First-principles data

According to DFT-PBE, tetragonal lanthanum oxychloride in P4/nmm ((100) biaxial strain, ε∥ = +4.5%, ε⊥ = 0) (remark: without LO-TO splitting) has a highest-frequency Γ mode without LO–TO splitting of 432 1/cm.
At the DFT-PBE level, CaZrCSe in P3m1 (remark: without LO-TO splitting) shows a highest-frequency Γ mode without LO–TO splitting of 784 1/cm.
At the DFT-PBEsol level, Ge₂HfTiO₆ in Amm2 (remark: without LO-TO splitting) shows a highest-frequency Γ mode without LO–TO splitting of 758 1/cm.
According to PET-MAD-S 1.6+D3(BJ) (machine-learned potential), Sb2Se2Te in R-3m (remark: without LO-TO splitting) has a highest-frequency Γ mode without LO–TO splitting of 206 1/cm.
At the DFT-PBE level, α-PbO2-type zinc fluoride (remark: without LO-TO splitting) shows a highest-frequency Γ mode without LO–TO splitting of 477 1/cm. In the lab, ZnF2 (rutile, P42/mnm) shows a highest zone-centre phonon of 522 cm⁻¹ (single crystal, B2g mode).
At the PET-OMat-S (machine-learned potential) level, tetragonal perovskite lead titanate (+1.6% axial strain in the [001] direction) (remark: without LO-TO splitting) shows a highest-frequency Γ mode without LO–TO splitting of 760 1/cm. When unstrained PbTiO3 (tetragonal perovskite, P4mm) is measured, the highest zone-centre phonon is 626.8 cm⁻¹ (ceramic, 300 K, unpolarised Raman).
At the PET-OMAD-S (machine-learned potential) level, R8 silicon in R3̄ (-0.5% axial strain in the [0001] direction) (remark: without LO-TO splitting) shows a highest-frequency Γ mode without LO–TO splitting of 484 1/cm. Measurements on unstrained Si (diamond, Fd-3m) find a highest zone-centre phonon of 521 cm⁻¹ (Raman scattering).
According to DFT-PBE, Sn₂CO₆ in C222 (remark: without LO-TO splitting) has a highest-frequency Γ mode without LO–TO splitting of 1059 1/cm.
According to GFN1-xTB (tight binding), TaMo₃S₈ in Pmm2 (remark: doubtful: it relaxed to a cell whose proportions differ from the given one's by over 8%; without LO-TO splitting) has a highest-frequency Γ mode without LO–TO splitting of 408 1/cm.
At the DFT-PBE level, Ta₃C₂ in R3m (remark: without LO-TO splitting) shows a highest-frequency Γ mode without LO–TO splitting of 648 1/cm.
At the PET-OMat-S (machine-learned potential) level, TaCu in C2/m (remark: without LO-TO splitting) shows a highest-frequency Γ mode without LO–TO splitting of 266 1/cm.
According to PET-MAD-S 1.6 (machine-learned potential), KAl2Ga in F-43m (remark: without LO-TO splitting) has a highest-frequency Γ mode without LO–TO splitting of 233 1/cm.
At the GFN1-xTB (tight binding) level, SiGe in Pmma (-1.6% axial strain in the [001] direction) (remark: without LO-TO splitting) shows a highest-frequency Γ mode without LO–TO splitting of 439 1/cm. In the lab, Si0.5Ge0.5 (diamond-type random alloy, Fd-3m) shows a highest zone-centre phonon of 490 cm⁻¹ (film, 300 K, Raman scattering).
At the RPBE+D3 level, KNaH₂ in P4/mmm ([110]–[001] shear strain: +3%) (remark: without LO-TO splitting) shows a highest-frequency Γ mode without LO–TO splitting of 760 1/cm.
According to PET-OMat-S (machine-learned potential), Fe₂CoPt in Cmcm (remark: without LO-TO splitting) has a highest-frequency Γ mode without LO–TO splitting of 266 1/cm.
According to DFT-PBEsol, a two-dimensional crystal of SnSSe (ε_biax = +1% in plane) (remark: without LO-TO splitting) has a highest-frequency Γ mode without LO–TO splitting of 319 1/cm.
According to Stillinger-Weber (force field), HgZnSe2 in R3m (-2% biaxial strain in the (0001) plane) (remark: without LO-TO splitting) has a highest-frequency Γ mode without LO–TO splitting of 323 1/cm.
According to DFT (r2SCAN), KCdSb in P4/nmm (biaxially strained by +3% in the (001) plane) (remark: without LO-TO splitting) has a highest-frequency Γ mode without LO–TO splitting of 137 1/cm.
According to PET-OMat-S+D3(BJ) (machine-learned potential), InGaSeTe in R3m (biaxially strained by +2.4% in the (0001) plane) (remark: without LO-TO splitting) has a highest-frequency Γ mode without LO–TO splitting of 240 1/cm.
According to DFT (r2SCAN), CdZnTe2 in P-4m2 (remark: without LO-TO splitting) has a highest-frequency Γ mode without LO–TO splitting of 168 1/cm.
At the CHGNet 0.3.0 (machine-learned potential) level, C14 TaMn₂ (biaxially strained by +0.8% in the (0001) plane) (remark: without LO-TO splitting) shows a highest-frequency Γ mode without LO–TO splitting of 183 1/cm.
According to DFT-PBEsol, NaLaHf2O6 in P4/mmm (remark: without LO-TO splitting) has a highest-frequency Γ mode without LO–TO splitting of 798 1/cm.
According to MACE-MPA-0 (machine-learned potential), WNbSb₂ in P6̄m2 (remark: doubtful: it relaxed to a cell whose proportions differ from the given one's by over 8%; without LO-TO splitting) has a highest-frequency Γ mode without LO–TO splitting of 208 1/cm.
According to SevenNet-l3i5 (machine-learned potential), fluorite-type cobalt disilicide ((111) biaxial strain, ε∥ = -1.5%, ε⊥ = 0) (remark: without LO-TO splitting) has a highest-frequency Γ mode without LO–TO splitting of 322 1/cm.